Calculated properties

* Cu4Ag2Ni [#107], 8 GPa: EAM (force field) (remark: doubtful: it relaxed to a cell whose proportions differ from the given one's by over 8%) average volume per atom 12.7 Å³/atom
* Zn5SSe4 [R3m], +1% biaxial strain in the (0001) plane, other dimensions held: PBEsol hole effective mass m_h* harmonically averaged over directions 0.244 m_0, E_strain 1.455 meV per atom
* TaRuO4 [P21/c]: LDA (remark: doubtful) formation energy from the elements -2.38 eV per atom
* Heusler InCo2Fe, 9 GPa: PET-OMat-S (machine-learned potential) average volume per atom 12.7 Å³/atom [measured: InCo2Fe (Fm-3m) at ambient pressure: volume 11.67 Å³/atom (diffraction)]
* GeCSe4 [#9]: optB86b-vdW hole effective mass m_h* harmonically averaged over directions 0.994 m_0
* MoWTe4, 2D form, in-plane strain: +1.6%, biaxial: PW91 (remark: doubtful: the k-points may have missed a band edge, or a crossing of bands) E_vac − E_VBM 4.93 eV
* TiVO4 [P-421m], +1% biaxial strain in the (001) plane: LAK mean density of states in a window of roughly ±0.4 eV centred on E_F 0.365 states/eV per atom, spin polarization near E_F 99.84 %, largest atomic spin magnetic moment 1.034 μ_B
* Cu8O2SeS [F-43m], -1% biaxial strain in the (001) plane: PBEsol mass density 5.534 g/cm^3, mean distance to the closest neighbouring atom 1.888 Å, min. O–1NN distance 1.809 Å, maximum distance from O to its first-shell neighbors 1.861 Å, out-of-plane strain ε_⊥ for the (001) orientation 1.850 %
* 1T-SnSe2 [P-3m1]: LDA second-order elastic constant C33 42.39 GPa, second-order elastic constant C44 15.63 GPa
* CdGeN2 [#156]: PBEsol lowest Γ-point phonon frequency excluding acoustic modes (imaginary reported as negative) 82.17 1/cm
* hexagonal TaB2: LDA average volume per atom 8.9 Å³/atom [measured: volume 8.90 Å³/atom (diffraction)]
* Pt2HfCo2 [#139]: PBEsol mean density of states in a window of roughly ±0.2 eV centred on E_F 0.851 states/eV per atom, spin polarization near E_F -48.22 %, largest atomic spin magnetic moment 1.646 μ_B